- defect chalcopyrite CdIn2Se4 (I-4): DFT-PBE hole effective mass mh* harmonically averaged over directions 0.279 m_e
- ordered W0.75Mo0.25Ge0.25Si1.75 (Pm): DFT-r2SCAN volume per atom 14 Å³/atom
- Nb4Al3C6 (P63/mmc): MACE-MPA-0 (machine-learned potential) (remark: without LO-TO splitting) highest-frequency Γ mode without LO–TO splitting 823 cm^-1
- Cd6SeSTe4 (C222): DFT-PBE volume per atom 33 Å³/atom
- 2H-silicon carbide, -2% equibiaxial strain in (0001): DFT-r2SCAN volume per atom 10 Å³/atom; vs experimental value: unstrained SiC (P63mc): volume 10.34 Å³/atom (diffraction)
- Ge3Si3N8 (C2), -1.2% uniaxial strain along [001]: HSE06@PBE calculated VBM–CBM gap 4.7 eV
- InTe (P63/mmc): PET-OMat-S+D3(BJ) (machine-learned potential) structural energy difference relative to the C2/m form 10.41 meV atom⁻¹
- Pb2ZrNbO6 (P4/mmm), uniaxially strained by +1% along [001]: PW91 D(E) averaged from about 0.2 eV below to about 0.2 eV above EF 0.331 states/eV per atom
- Ba2SrHf3O9 (Pmm2): DFT-PBEsol volume per atom 14 Å³/atom
- Nb (niobium): DFT-r2SCAN volume per atom 18 Å³/atom; vs experimental value: volume 18.56 Å³/atom (diffraction)
- ordered Zr0.5Ti0.5O2 (Pmn21), +0.8% equibiaxial strain in (010): DFT-PBEsol cell length a 3.923 Å, b 6.178 Å, c-axis lattice parameter 9.340 Å, ρ 2.980 g/cm³, mean nearest-neighbor separation 1.888 Å, smallest first-neighbour distance of titanium 1.796 Å; vs experimental value: unstrained Zr0.5Ti0.5O2 (orthorhombic, Pbcn): density 5.06 g/cm³
- SnSi5C6 (P3m1): GFN1-xTB (tight binding) bulk elastic modulus 201 GPa
- PbCdSe2 (P-6m2): PBE+D3(BJ) ρ 5.933 g/cm³, mean nearest-neighbor separation 2.700 Å, cell length a 4.313 Å, c-axis lattice parameter 16.59 Å, ⟨d⟩ from the Se site to its 3 NNs 2.700 Å
- BiSbTe3, 2D sheet, under an in-plane biaxial strain of +3%: PBE+D3(BJ) E_vac − E_VBM 5.3 eV
- Fe5Co2Pt3 (P4/mmm): DFT-PBE ρ 12.51 g/cm³, mean nearest-neighbor separation 2.555 Å, cell length a 2.750 Å, c-axis lattice parameter 17.25 Å, ⟨d⟩ from the Pt site to its 12 NNs 2.713 Å
- Fe3NiSi (P213), ε_biax = +3.6% in the (001) plane, all other strains zero: DFT-PBEsol (remark: doubtful) strain energy 36.15 meV atom⁻¹